{"compound": "r-Al₂Ti", "system": "point defect Mo_Ti, 1 in 8", "method": "PBEsol", "lattice constant a [Å]": 3.922, "lattice constant c [Å]": 24.11, "mean distance from the doped site to its 12 nearest neighbours [Å]": 2.807, "change in volume per atom [%]": -0.703}
{"compound": "NbCo3", "space_group": "P4/mmm", "system": "under -2% of biaxial strain in the (001) plane", "method": "PBE", "lattice constant a [Å]": 3.557, "lattice constant c [Å]": 3.700}
{"compound": "YIn2N3", "space_group": "P-3m1", "method": "PBEsol", "lattice constant a [Å]": 3.366, "lattice constant c [Å]": 8.001}
{"compound": "Sn₂BiLiO₆", "space_group": "R3, no. 146", "method": "PBE", "lattice constant a [Å]": 5.467, "lattice constant c [Å]": 16.34}
{"compound": "CdZnSeTe", "space_group": "P3m1", "method": "PBE", "lattice constant a [Å]": 4.366, "lattice constant c [Å]": 21.58}
{"compound": "GeSi₃", "space_group": "R-3m, no. 166", "system": "point defect Sb_Ge, 1 in 8", "method": "PBE", "lattice constant a [Å]": 3.932, "lattice constant c [Å]": 38.33, "mean distance from the doped site to its 4 nearest neighbours [Å]": 2.581, "change in volume per atom [%]": 1.098}
{"compound": "Hf3Se5S", "space_group": "P31m", "method": "r2SCAN+D3(BJ)", "lattice constant a [Å]": 6.447, "lattice constant c [Å]": 6.166, "density [g/cm³]": 7.201, "mean distance to the nearest neighbour [Å]": 2.604, "mean spacing of the layers [Å]": 6.166}
{"compound": "SrPt2", "space_group": "Fd-3m", "method": "PBE", "lattice constant a [Å]": 7.880, "measured": "a = 7.777 Å (C15 Cu2Mg type)"}
{"compound": "In₂NP", "space_group": "P3m1, no. 156", "method": "PBEsol", "lattice constant a [Å]": 3.820, "lattice constant c [Å]": 6.372}
{"compound": "As₂Se₃", "space_group": "P2₁/c, no. 14", "method": "PBE+D3(BJ)", "lattice constant a [Å]": 4.060, "lattice constant b [Å]": 9.679, "lattice constant c [Å]": 12.81, "density [g/cm³]": 5.365, "mean distance to the nearest neighbour [Å]": 2.440, "β of the conventional cell [°]": 108.0, "measured": "a = 4.284 Å (X-ray diffraction, on the paper's own axes), density 4.85 g/cm³ (monoclinic, single crystal, 293 K)"}
{"compound": "Zn2SSe", "space_group": "P3m1", "system": "under +1% of biaxial strain in the (0001) plane", "method": "PBE", "lattice constant a [Å]": 3.985, "lattice constant c [Å]": 6.444}
{"compound": "HfTi3Si4", "space_group": "Pmmm", "method": "PBEsol", "lattice constant a [Å]": 3.672, "lattice constant b [Å]": 4.234, "lattice constant c [Å]": 7.635, "density [g/cm³]": 6.077, "mean distance to the nearest neighbour [Å]": 2.630, "mean distance from Hf to its 12 nearest neighbours [Å]": 2.792}
{"compound": "Y2O3", "space_group": "R-3c", "method": "PBE", "lattice constant a [Å]": 5.804, "lattice constant c [Å]": 15.19}
{"compound": "Re₃MoS₄Te₄", "space_group": "R3m, no. 160", "system": "point defect Br_S (next to 3 Re), 1 in 8", "method": "r2SCAN", "lattice constant a [Å]": 7.174, "lattice constant c [Å]": 17.78, "mean distance from the doped site to its 3 nearest neighbours [Å]": 2.518, "change in volume per atom [%]": 0.589}
{"compound": "WMoO6", "space_group": "P4/nmm", "method": "PBEsol", "lattice constant a [Å]": 5.302, "lattice constant c [Å]": 7.936}
{"compound": "K₂SbNbO₆", "space_group": "Pmm2, no. 25", "system": "point defect Sr_K, 1 in 8", "method": "r2SCAN", "lattice constant a [Å]": 4.001, "lattice constant b [Å]": 8.002, "lattice constant c [Å]": 4.034, "mean distance from the doped site to its 12 nearest neighbours [Å]": 2.777, "change in volume per atom [%]": 2.117}
{"compound": "AlInAs₂", "space_group": "P1, no. 1", "method": "r2SCAN", "lattice constant a [Å]": 4.149, "lattice constant b [Å]": 6.822, "lattice constant c [Å]": 11.00}
{"compound": "WMo3S4Se4", "space_group": "P3m1", "method": "PBE+D3(BJ)", "lattice constant a [Å]": 3.212, "lattice constant c [Å]": 24.81}
{"compound": "Mo2S3Se", "space_group": "Pmn21", "method": "PBE+D3(BJ)", "lattice constant a [Å]": 3.179, "lattice constant b [Å]": 12.28, "lattice constant c [Å]": 5.500}
{"compound": "Al₂Ga₅PAs₆", "space_group": "Cm, no. 8", "system": "point defect Sb_As (site 5 of 6), 1 in 18", "method": "PBEsol", "lattice constant a [Å]": 6.928, "lattice constant b [Å]": 3.999, "lattice constant c [Å]": 22.97, "mean distance from the doped site to its 4 nearest neighbours [Å]": 2.584, "change in volume per atom [%]": 1.144}
{"compound": "Ti2GeSi3", "space_group": "C2", "system": "As substituting for Si (next to 5 Si and 5 Ti), 8.33% As", "method": "PBE", "lattice constant a [Å]": 4.880, "lattice constant b [Å]": 8.390, "lattice constant c [Å]": 4.969, "mean distance from the doped site to its 10 nearest neighbours [Å]": 2.747, "change in volume per atom [%]": 0.723}
{"compound": "hexagonal LaCl₃", "method": "PBE", "lattice constant a [Å]": 7.592, "lattice constant c [Å]": 4.372, "measured": "a = 7.48, c = 4.38 Å (Y(OH)3 type)"}
{"compound": "TiSi", "space_group": "Cmmm", "system": "Ge substituting for Si, under +1.2% of biaxial strain in the (100) plane, 25% Ge", "method": "PBEsol", "lattice constant a [Å]": 3.617, "lattice constant b [Å]": 4.176, "lattice constant c [Å]": 3.831, "mean distance from the doped site to its 12 nearest neighbours [Å]": 2.743, "change in volume per atom [%]": 1.290}
{"compound": "Al₅Cu₂NiCo₂", "space_group": "P4mm, no. 99", "system": "point defect Si_Al (site 2 of 5), 20% Si", "method": "PBEsol", "lattice constant a [Å]": 2.880, "lattice constant c [Å]": 14.33, "mean distance from the doped site to its 14 nearest neighbours [Å]": 2.632, "change in volume per atom [%]": -0.960}
{"compound": "WSeTe", "space_group": "P-6m2, no. 187", "system": "point defect Ta_W (next to 6 Te), 25% Ta", "method": "rev-vdW-DF2", "lattice constant a [Å]": 3.423, "lattice constant c [Å]": 13.73, "mean distance from the doped site to its 6 nearest neighbours [Å]": 2.791, "change in volume per atom [%]": 1.275}
{"compound": "LaCo2Ge2", "space_group": "I4/mmm", "method": "PBE", "lattice constant a [Å]": 4.068, "lattice constant c [Å]": 10.45, "density [g/cm³]": 7.718, "mean distance to the nearest neighbour [Å]": 2.530, "shortest distance between two atoms [Å]": 2.362, "measured": "a = 4.11, c = 10.26 Å (powder X-ray diffraction)"}
{"compound": "IrRu₂HfO₈", "space_group": "Pmmm, no. 47", "method": "PBE", "lattice constant a [Å]": 3.170, "lattice constant b [Å]": 6.537, "lattice constant c [Å]": 6.556}
{"compound": "NiFeB₂", "space_group": "P2₁/m, no. 11", "method": "PBEsol", "lattice constant a [Å]": 3.924, "lattice constant b [Å]": 3.016, "lattice constant c [Å]": 5.200, "density [g/cm³]": 7.349, "mean distance to the nearest neighbour [Å]": 1.945, "β of the conventional cell [°]": 91.60}
{"compound": "ZrSi₂", "space_group": "Fddd, no. 70", "system": "point defect Ga_Si, 1 in 24", "method": "PBE", "lattice constant a [Å]": 5.119, "lattice constant b [Å]": 8.707, "lattice constant c [Å]": 9.019, "mean distance from the doped site to its 14 nearest neighbours [Å]": 2.996, "change in volume per atom [%]": 0.603}
{"compound": "Pt", "system": "(111) film, about 14 Å thick", "method": "PBEsol", "lattice constant a [Å]": 2.767, "mean distance to the nearest neighbour [Å]": 2.762, "height between the outermost atoms [Å]": 11.30}
{"compound": "InAlPAs", "space_group": "R3m", "system": "Ge substituting for P (next to 1 Al and 3 In), 1 in 8", "method": "PBEsol", "lattice constant a [Å]": 4.079, "lattice constant c [Å]": 40.41, "mean distance from the doped site to its 4 nearest neighbours [Å]": 2.530, "change in volume per atom [%]": 0.685}
{"compound": "ZnSiN₂", "space_group": "Cm, no. 8", "system": "point defect Au_Zn, under +3% of biaxial strain in the (11-20) plane (on the ordered crystal's own axes), 12.5% Au", "method": "PBE", "lattice constant a [Å]": 5.482, "lattice constant b [Å]": 3.013, "lattice constant c [Å]": 5.429, "mean distance from the doped site to its 4 nearest neighbours [Å]": 2.206, "change in volume per atom [%]": -0.401}